Computed values

* triclinic Al₂Fe₃Si₃ (space group No. 2), Bi on the Si site (Bi_Si) (11-fold site), substituted fraction x = 1/12: PBEsol lattice constant a 4.634 Å, lattice constant b 6.329 Å, lattice constant c 7.524 Å, mean distance from the doped site to its 11 nearest neighbours 2.673 Å, change in volume per atom 4.195 %
* monoclinic Ti₂SiGe (space group No. 12): PBE lattice constant a 8.446 Å, lattice constant b 3.670 Å, lattice constant c 4.465 Å, density 5.272 g/cm³, mean distance to the nearest neighbour 2.627 Å, β of the conventional cell 116.6 °
* tetragonal Pd₂CaP₂ (space group No. 139), neutral Pd monovacancy (V_Pd), pure-element reservoirs, 25-atom supercell: PBEsol formation energy 1.01 eV
* rhombohedral SrBa₂P₂O₈ (space group No. 166), neutral Ba monovacancy (V_Ba), 26-atom host supercell: PBE0 (remark: doubtful: the k-mesh, or the interpolation on it, may be too coarse) calculated gap between filled and empty levels 0.000 eV
* bcc potassium, (001) surface, slab thickness = 5.2 Å: PBEsol work function 2.24 eV [measured: K (Im-3m): work function = 2.22 eV (average value)]
* Nowotny–Juza MgLiAs: MS2 calculated band gap 1.65 eV
* hexagonal GaRu₃ (space group No. 194), Sn on the Ga site (Sn_Ga), substituted fraction x = 1/6: PBE substitution energy 0.80 eV
* orthorhombic ZrHfSi₂ (space group No. 31), (100) surface, slab thickness = 3.8 Å: PET-OMAD-S (machine-learned potential) surface energy 2.05 J/m²
* MnW3 (space group Fm-3m): SevenNet-0 (machine-learned potential) volume 15.4 Å³ per atom
* hexagonal Zn₂SSe (space group No. 186), Ga on the Zn site (Ga_Zn) (next to 1 S and 3 Se), substituted fraction x = 1/16: r²SCAN lattice constant a 3.917 Å, lattice constant c 12.89 Å, mean distance from the doped site to its 4 nearest neighbours 2.504 Å, change in volume per atom 1.381 %
* monoclinic HfTiO₄ (hafnium titanate) (space group No. 11), (010) surface, slab thickness = 7.3 Å: PBE surface energy 0.48 J/m²
* tetragonal Al₂RhIr (space group No. 123): PET-MAD-S 1.6 (machine-learned potential) volume 13.4 Å³ per atom
* Mg5Pb (space group P-62m), (10-10) surface, 4.8 Å film: LDA (remark: doubtful: it includes the strain energy of another functional's geometry) surface energy 0.78 J/m²
* ferroelectric lithium niobate, (11-20) surface, slab thickness = 10.4 Å: LDA calculated smallest direct gap 3.004 eV [measured: bulk LiNbO3 (R3c): smallest direct gap = 3.9 eV (single crystal, 298 K, direct transition)]
* trigonal ZnCdO₂ (space group No. 156), P on the O site (P_O) (next to 4 Zn), substituted fraction x = 1/16: SevenNet-0 (machine-learned potential) substitution energy 3.41 eV
* sudovikovite (platinum diselenide), In on the Pt site (In_Pt), +2.4% biaxial strain in the (0001) plane, 1/9 doping: PBE density of states within about 0.4 eV of the Fermi level 0.311 states/eV per atom
* tetragonal AlMg₂N₂I (space group No. 119): HSE06 calculated widest gap near the Fermi level 2.957 eV, calculated gap between filled and empty levels 2.957 eV
* rhombohedral Sn₂Au₇Rb₄ (space group No. 166): PBEsol volume 29.8 Å³ per atom [measured: volume = 29.88 Å³/atom (diffraction)]
* trigonal GeSi₃C₄ (space group No. 156), B on the C site (B_C) (site 4 of 4), substituted fraction x = 1/16: LAK calculated widest gap near the Fermi level 2.498 eV, calculated gap between filled and empty levels 0.000 eV
* trigonal GeSi₃ (space group No. 156): PBE lattice constant a 3.921 Å, lattice constant c 19.18 Å
* titanium dioxide(B): rev-vdW-DF2 (remark: doubtful: it includes the strain energy of another functional's geometry) formation energy -3.27 eV per atom [measured: TiO2 (phase not stated): formation enthalpy = -944.7 kJ/mol (298 K)]
* Cd2ZnTe3 (space group Cm), Ag substituting for Cd, 1 in 10: r²SCAN+rVV10 calculated widest gap near the Fermi level 1.243 eV, calculated gap between filled and empty levels 0.000 eV
* monoclinic WMoS₄ (space group No. 12), ultrathin sheet, 3 layers thick: LDA calculated band gap 0.96 eV [measured: WMoS4 (alloy, P63/mmc): optical gap = 1.87 eV (1 layer, reflectance contrast at room temperature)]
* monoclinic WTi (space group No. 11): r²SCAN lattice constant a 2.769 Å, lattice constant b 4.488 Å, lattice constant c 5.277 Å